Simulation summary

formula, space group, case, theory, remark, formation energy [eV atom⁻¹], measured
KNaFeF4, Amm2, -, r2SCAN meta-GGA, doubtful: it includes the strain energy of another functional's geometry, -2.7, -
hexagonal C₂SiZr, P6₃mc, -, DFT (PBEsol), -, 0.0, -
rhombohedral nickel titanate (NiTiO₃), R3c, -, DFT (PBE), doubtful: it includes the strain energy of another functional's geometry, -2.1, "NiTiO3 (R-3): formation enthalpy -1202 kJ/mol (298 K, Kubaschewski's thermochemical tables)"
trigonal Hg₄S₂SeTe, P3m1, ordered P3m1 structure with 30% unlike-atom pairs, DFT (PBEsol), doubtful, -0.1, -
tetragonal CrLa₂O₇Zn₂, P4̄2₁m, -, PBE+U, -, -2.7, -
orthorhombic niobium pentoxide (Nb₂O₅), Pmm2, -, DFT (PBEsol), doubtful, -2.7, Nb2O5 (phase not stated): formation enthalpy -1940 kJ/mol (298 K)
trigonal AlCuNi, P3m1, -, r2SCAN meta-GGA, doubtful: it includes the strain energy of another functional's geometry, -0.1, -
PbCdSe2, R3m, -, DFT (PBE), -, -0.5, -